{"compound": "MnFePt", "space_group": "Cm", "method": "SCAN", "density of states within about 0.4 eV of the Fermi level [states/eV per atom]": 0.845, "largest spin moment on one atom [μB]": 3.532}
{"compound": "cubic WGeO₄", "space_group": "P2₁3", "method": "r2SCAN+rVV10", "energy relative to the Pnna structure [meV/atom]": 75.24}
{"compound": "rhombohedral In₂Al₃P₂As₃", "space_group": "R3m", "system": "at 4 GPa", "method": "MACE-MPA-0+D3(BJ) (machine-learned potential)", "lowest optical phonon at the zone centre (negative if imaginary) [cm⁻¹]": 38.74}
{"compound": "monoclinic Ti₃PtSi₄", "space_group": "Pm", "system": "+2% biaxial strain in the (001) plane, other dimensions held", "method": "revTPSS", "calculated band gap [eV]": 0.00}
{"compound": "rhombohedral Bi₂FeAlO₆", "space_group": "R3", "system": "+3% uniaxial strain along [0001], other dimensions held", "method": "GGA-PBE", "largest spin moment on one atom [μB]": 3.704, "energy relative to the unstrained cell [meV/atom]": 4.330, "uniaxial stress, positive in tension [GPa]": 4.109}
{"compound": "orthorhombic Mn₂PtGa", "space_group": "Pmmm", "method": "GGA-PBEsol", "lattice constant a [Å]": 2.748, "lattice constant b [Å]": 3.755, "lattice constant c [Å]": 5.250, "density [g/cm³]": 11.49, "mean distance to the nearest neighbour [Å]": 2.620}
{"compound": "h-MgO", "space_group": "P63/mmc", "system": "at 8 GPa", "expt.": "MgO (Fm-3m) at ambient pressure: band gap = 7.8 eV (direct)", "method": "r²SCAN", "calculated band gap [eV]": 4.38}
{"compound": "InGaSeTe", "space_group": "R3m", "system": "+0.5% biaxial strain in the (0001) plane", "method": "B3LYP", "remark": "doubtful: the step to a band edge, which was taken from another method's bands, may not hold here", "calculated smallest direct gap [eV]": 0.402}
{"compound": "trigonal AlAgCu₂", "space_group": "P3̄m1", "method": "EAM (force field)", "shear modulus (Hill average) [GPa]": 24.98, "Young's modulus (Hill average) [GPa]": 69.06, "elastic constant C11 [GPa]": 157.2, "elastic constant C12 [GPa]": 102.9, "elastic constant C13 [GPa]": 70.52, "elastic constant C33 [GPa]": 110.6}
{"compound": "tetragonal Y₄AlN₅", "space_group": "I4/mmm", "system": "on the lattice of Sc4AlN5", "method": "GGA-PBEsol", "remark": "without LO-TO splitting", "top optical phonon [cm⁻¹]": 917}
{"compound": "B32 LiAl", "system": "+2% biaxial strain in the (111) plane, other dimensions held", "method": "MACE-MPA-0 (machine-learned potential)", "remark": "without LO-TO splitting", "top optical phonon [cm⁻¹]": 355}
{"compound": "hexagonal WMoSe₂Te₂", "space_group": "P6̄m2", "method": "r2SCAN+D3(BJ)", "lattice constant a [Å]": 3.416, "lattice constant c [Å]": 13.56, "density [g/cm³]": 8.400, "mean distance to the nearest neighbour [Å]": 2.628, "shortest distance from Se to its first shell of neighbours [Å]": 2.553, "longest distance from Se to its first shell of neighbours [Å]": 2.553}
{"compound": "hexagonal CdZn₂O₃", "space_group": "P6₃mc", "system": "+1.6% uniaxial strain along [0001]", "method": "GGA-PBEsol", "mean transverse strain [%]": -0.612}
{"compound": "tetragonal CrNi₃", "space_group": "I4/mmm", "system": "at 6 GPa", "method": "GGA-PBEsol", "volume [Å³ per atom]": 10.3}
{"compound": "α-CsPbI3", "space_group": "Pm-3m", "method": "GW (G₀W₀@LDA)", "calculated smallest direct gap [eV]": 2.010}
{"compound": "Mo2ZrSi2", "space_group": "I4/mmm", "method": "SevenNet-l3i5 (machine-learned potential)", "elastic constant C44 [GPa]": 66.48, "Poisson's ratio (Hill average)": 0.366}
{"compound": "Sr2FeSeO6", "space_group": "Fm-3m", "system": "on the lattice of Sr2FeSO6", "method": "GGA-PBEsol", "net moment [μB per atom]": 0.40}
{"compound": "tetragonal CoNi₂Si₆", "space_group": "I4/mmm", "method": "GGA-PBEsol", "density of states within about 0.2 eV of the Fermi level [states/eV per atom]": 0.156}
{"compound": "EuNaInHg", "space_group": "P4/nmm", "method": "PET-OMat-S (machine-learned potential)", "elastic constant C44 [GPa]": 17.60, "Poisson's ratio (Hill average)": 0.288, "longitudinal speed of sound in a polycrystal [km/s]": 2.387, "transverse speed of sound in a polycrystal [km/s]": 1.301, "elastic Debye temperature [K]": 142.0}
{"compound": "monoclinic MnSe₂O₆", "space_group": "P2₁/c", "system": "+3% uniaxial strain along [001]", "method": "r2SCANh", "largest spin moment on one atom [μB]": 2.910}
{"compound": "trigonal InAlN₂", "space_group": "P3m1", "system": "-1% biaxial strain in the (11-20) plane", "method": "GGA-PBEsol", "lowest optical phonon at the zone centre (negative if imaginary) [cm⁻¹]": 140.4}
{"compound": "orthorhombic Cs₂SnPbBr₃Cl₃", "space_group": "Pmmm", "method": "HSE06@PBE", "calculated band gap [eV]": 1.35}
{"compound": "hexagonal MoP", "space_group": "P6₃/mmc", "system": "+3% biaxial strain in the (0001) plane", "expt.": "unstrained MoP (P-6m2): highest zone-centre phonon = 409 cm⁻¹ (single crystal, Raman at room temperature)", "method": "LDA", "remark": "without LO-TO splitting", "top optical phonon [cm⁻¹]": 450}
{"compound": "monoclinic SiGe₅N₈", "space_group": "Pm", "system": "+1.5% biaxial strain in the (001) plane", "method": "r²SCAN", "calculated band gap [eV]": 2.80}